Simulation summary

CoNiPt2 [Pmmm], 1 + 1 superlattice by PET-OMat-S (machine-learned potential) => Hill-averaged shear modulus G$_H$ 94.02 GPa, Hill Young's modulus E$_H$ 242.0 GPa, VRH Poisson's ratio 0.287, aggregate compressional wave velocity V$_P$ 4.469 km s⁻¹, transverse sound velocity v$_t$ of the polycrystalline aggregate 2.442 km s⁻¹, θ$_D$ from elastic constants 341.6 K
hexagonal AgAsEu [P6$_3$/mmc, No. 194] by SOGGA11 => net magnetic moment μ 2.3 μB per atom; vs expt.: saturation moment per atom = 2.25 μB (single crystal, in a saturating field, along c, 2 K, dc magnetization at 9 T)
triclinic BaSb$_4$Sr [P$\bar{1}$, No. 2], 2 + 2 superlattice by DFT (PBEsol) => V/N 32 Å³ per atom
orthorhombic CoFeMn$_{10}$ [Cmmm, No. 65], 1 + 1 superlattice by DFT (PBEsol) (remark: doubtful) => V/N 11 Å³ per atom
rhombohedral CoIr$_2$NiSc$_4$ [R$\bar{3}$m, No. 166], 2 + 2 superlattice by HSE06 hybrid DFT => computed energy gap 0.0 eV
orthorhombic SiTiZr [Pma2, No. 28], 2 + 2 superlattice by r2SCAN meta-GGA => bulk modulus K 125 GPa
orthorhombic CeGdNiZn$_3$ [Pmm2, No. 25], 1 + 1 superlattice by v2-sregTM => net magnetic moment μ 1.3 μB per atom
orthorhombic Rh$_2$W [Cmcm, No. 63] by r2SCAN meta-GGA => heat of formation -0.2 eV per atom
CaTlSCl, sheet, two layers, parallel, Tl over Cl by DFT-LDA (remark: doubtful) => E$_{vac}$ − E$_{CBM}$ 6.2 eV
Cu3Li [Pm-3m] by SCAN+rVV10 => V/N 11 Å³ per atom
monoclinic BiSnTe$_3$ [P2$_1$/m, No. 11] by HSE06 hybrid DFT => DOS within ~0.4 eV of E$_F$ 0.370 states/eV per atom
monoclinic BaCaSTe [P2$_1$/m, No. 11] by PET-OMAD-S (machine-learned potential) => heat of formation -1.9 eV per atom
Sc2SnS [R-3m] by DFT (PBEsol) => computed energy gap 0.0 eV
tetragonal CoInMgPt [P4/mmm, No. 123], 1 + 1 superlattice by DFT (PBEsol) => heat of formation -0.3 eV per atom
B2 AlPd by DFT-LDA => computed energy gap 0.0 eV
hexagonal tantalum nitride [P6$_3$/mmc, No. 194] by PET-OMat-S (machine-learned potential) => V/N 11 Å³ per atom; vs expt.: volume = 9.89 Å³/atom (diffraction)